Ge₄S₂SeTe (Cm), uniaxial strain ε = +3% along [001] | DFT-PBEsol | unit-cell parameter a 12.97 angstrom | unit-cell parameter b 3.935 angstrom | cell length c 6.912 angstrom | ρ 5.362 g/cm³ | average nearest-neighbor distance 2.557 angstrom | shortest Ge nearest-neighbour distance 2.425 angstrom
Sr₂NbPbO₆ (strontium niobium lead oxide) (P4/mmm) | DFT-r2SCAN | ρ 6.287 g/cm³ | average nearest-neighbor distance 2.197 angstrom | unit-cell parameter a 6.016 angstrom | cell length c 4.170 angstrom | mean bond length between the Pb site and its 6 nearest neighbours 2.232 angstrom
Sr₂TiMnO₆ (strontium titanium manganese oxide) (P4/mmm) | AM05 (remark: not the ground state; doubtful) | near-Fermi-level density of states (DOS, window half-width ≈ 0.2 eV) 0.115 states/eV per atom | near-E_F spin polarization 97.80 %
hafnium zirconate (Pc), (100) in-plane biaxial strain of +1.5%, no out-of-plane cell relaxation | PET-OMAD-S (machine-learned potential) | E_strain 7.452 meV per atom | direction-averaged in-plane stress σ_ip (positive for tension) 6.736 GPa
GeBiSbTe₄, 2D sheet, uniaxially strained in-plane by +2%, normal to a shortest lattice vector, remaining dimensions unchanged | DFT-PBE | calculated min. direct gap 0.476 eV
Sr₂PbTiO₆ (strontium lead titanium oxide) (I4/m) | SevenNet-0 (machine-learned potential) | cell volume per atom 13.7 A^3/atom
cubic CsCdCl3 (Pm-3m) | MS2 | formation energy from the elements -1.57 eV per atom [measured: CsCdCl3 (6-layer polytype, P63/mmc): formation enthalpy -873 kJ/mol (powder, 298.1 K, solution calorimetry)]
demicheleite-(Cl) (bismuth thiochloride), ε_biax = +0.5% in the (001) plane | r2SCAN+D3(BJ) | longest center-to-vertex distance in the Cl coordination polyhedron 2.906 angstrom | lattice strain Δd/d_0 of the (001) planes -0.766 %
Sn₂BiTaO₆ (tin bismuth tantalum oxide) (R-3) | DFT (LDA) | hole effective mass (harmonic mean over directions) 0.564 m_0
copper dichloride (Fm-3m) | PBE+D3 | near-Fermi-level density of states (DOS, window half-width ≈ 0.2 eV) 1.571 states/eV per atom | Fermi-surface average of v_F 1.695 10⁵ m/s
intermetallic Ca₂HfMnBi₄ (P-4m2) | SevenNet-0 (machine-learned potential) | cell volume per atom 29.1 A^3/atom
Pb2SSe (P4/nmm), +1.5% biaxial strain in the (001) plane | DFT-r2SCAN | cell volume per atom 28.9 A^3/atom
pyrite platinum diphosphide | DFT-PBEsol | formation energy from the elements -0.79 eV per atom
NbSiC2 (P63mc) | SevenNet-0 (machine-learned potential) | polycrystalline shear modulus in the Voigt-Reuss-Hill approximation 67.28 GPa | Young's modulus (Voigt–Reuss–Hill average) 181.0 GPa | elastic stiffness constant C11 300.8 GPa | elastic stiffness constant C12 135.9 GPa | elastic stiffness constant C13 139.7 GPa | elastic stiffness constant C33 319.2 GPa
KCsGe₂Cl₆ (P4/mmm), pressure: 6 GPa | DFT-PBEsol | unit-cell parameter a 4.930 angstrom | cell length c 9.867 angstrom | ρ 3.669 g/cm³ | average nearest-neighbor distance 2.660 angstrom | shortest Ge nearest-neighbour distance 2.445 angstrom | longest center-to-vertex distance in the Ge coordination polyhedron 2.489 angstrom
cubic GeTiO₃ | SevenNet-0 (machine-learned potential) | longitudinal sound velocity v_l (polycrystalline) 8.245 km s⁻¹ | shear sound speed (polycrystalline) 4.309 km s⁻¹ | Debye temperature (elastic) 632.7 K
IrNiGe (iridium nickel germanide) (Amm2) | MACE-MPA-0 (machine-learned potential) | polycrystalline shear modulus in the Voigt-Reuss-Hill approximation 49.92 GPa | Young's modulus (Voigt–Reuss–Hill average) 138.8 GPa | ν_H 0.390 | longitudinal sound velocity v_l (polycrystalline) 4.584 km s⁻¹ | shear sound speed (polycrystalline) 1.946 km s⁻¹ | Debye temperature (elastic) 274.5 K
metallic silver (Fm-3m) | DFT-PBE | bulk modulus B 91 GPa [measured: bulk modulus 100 GPa (fcc, commercial purity)]
In₂TeSe (Cm), -2.4% strain along the [100] axis, no transverse cell relaxation | HSE06@PBE | calculated E_gap 0.90 eV
Ni (Fm-3m) | DFT-PBE | bulk modulus B 200 GPa [measured: bulk modulus 176 GPa (fcc, polycrystal)]
intermetallic CoAu₃AgCd₃ (P4mm) | DFT-PBE | net spin moment 0.18 Bohr magnetons per atom
HfZrCo₆B (hafnium zirconium cobalt boride) (P4mm) | WC | net spin moment 0.29 Bohr magnetons per atom
Cs₄TiSnI₁₂ (cesium titanium tin iodide) (R-3m) | DFT-PBE | formation energy from the elements -1.16 eV per atom
K₂SbNbO₆ (Fm-3m) | PW91 (remark: doubtful: it includes the strain energy of another functional's geometry) | formation energy from the elements -2.03 eV per atom
InGaAlP3 (Cm), -1% uniaxial strain along [010] | DFT-PBEsol | cell volume per atom 21.7 A^3/atom
L10 NiPt (P4/mmm) | DFT-r2SCAN | net spin moment 0.64 Bohr magnetons per atom [measured: NiPt (disordered, Fm-3m): saturation moment per atom 0.25 μB (disordered, vibrating sample magnetometer)]
Sc3CoB2C2 (Imm2), +0.5% biaxial strain in the (010) plane | DFT (LDA) | near-Fermi-level density of states (DOS, window half-width ≈ 0.2 eV) 0.654 states/eV per atom
CeRh2P2 (P4/nmm) | DFT-PBEsol | formation energy from the elements -1.19 eV per atom
ScMgS₂I (I-4m2), ε_biax = +0.75% in the (001) plane | BLYP | calculated E_gap 1.94 eV
tungstia (Pm-3m) | PET-MAD-S 1.6 (machine-learned potential) | polycrystalline shear modulus in the Voigt-Reuss-Hill approximation 118.3 GPa | Young's modulus (Voigt–Reuss–Hill average) 301.2 GPa | elastic stiffness constant C11 577.8 GPa | elastic stiffness constant C12 43.05 GPa | elastic stiffness constant C44 63.60 GPa | ν_H 0.273
intermetallic W₆Mo (Fmmm) | DFT-PBE | formation energy from the elements 0.00 eV per atom
Ba2CaSn3O9 (P4/mmm) | MACE-MPA-0 (machine-learned potential) | formation energy from the elements -2.30 eV per atom